First-principles data

rev-vdW-DF2 predicts that InAlB2N4 (P-6m2) (remark: doubtful) has an electronic DOS in a window of about ±0.2 eV centered on the Fermi energy of 0.087 states/eV per atom.
GGA-PBEsol predicts that ScAl2Sb3 (P-6m2) has an electronic DOS in a window of about ±0.2 eV centered on the Fermi energy of 0.462 states/eV per atom.
r²SCAN predicts that ordered Ta0.5Nb0.5N (P3m1) has an electronic DOS in a window of about ±0.2 eV centered on the Fermi energy of 0.229 states/eV per atom and a Fermi velocity averaged over the Fermi surface of 3.346 10⁵ m/s.
rSCAN gives NbRu2Ir (Fm-3m) an electronic DOS in a window of about ±0.2 eV centered on the Fermi energy of 1.898 states/eV per atom and a Fermi velocity averaged over the Fermi surface of 2.456 10⁵ m/s.
GGA-PBE gives double perovskite barium iron molybdenum oxide (P = 3 GPa) an electronic DOS in a window of about ±0.2 eV centered on the Fermi energy of 0.207 states/eV per atom, a spin polarization around the Fermi energy of -100 % and a largest atomic spin magnetic moment of 3.708 μB. Experiment gives Ba2FeMoO6 (Fm-3m) at ambient pressure an ordered moment of 4.1 μB (for Fe, 10 K, neutron powder diffraction).
optB88-vdW predicts that TaW6Mo (R-3m) (+6.75% shear strain between [0001] and [1-100]) has an electronic DOS in a window of about ±0.2 eV centered on the Fermi energy of 0.430 states/eV per atom.
LAK gives A15 Ti3Au (remark: doubtful: the average over energy may be far from the value at the Fermi level itself, and can even change the other way) an electronic DOS in a window of about ±0.2 eV centered on the Fermi energy of 0.938 states/eV per atom.
GGA-PBEsol gives PbSi2Ge3 (P3m1) (+2.25% biaxial strain in the (0001) plane) an electronic DOS in a window of about ±0.2 eV centered on the Fermi energy of 0.139 states/eV per atom.
LDA predicts that CuCoSe2 (P3m1) (remark: not the ground state) has an electronic DOS in a window of about ±0.2 eV centered on the Fermi energy of 0.969 states/eV per atom, a Fermi velocity averaged over the Fermi surface of 3.187 10⁵ m/s, a spin polarization around the Fermi energy of 15.44 % and a largest atomic spin magnetic moment of 0.825 μB.
GGA-PBE gives Mo3TiN4 (R-3m) an electronic DOS in a window of about ±0.2 eV centered on the Fermi energy of 0.551 states/eV per atom.
GGA-PBE gives Ge2SiC (P3m1) (at 4 GPa) an electronic DOS in a window of about ±0.2 eV centered on the Fermi energy of 0.281 states/eV per atom.
r²SCAN predicts that HfNbO4 (R-3m) has an electronic DOS in a window of about ±0.2 eV centered on the Fermi energy of 0.973 states/eV per atom.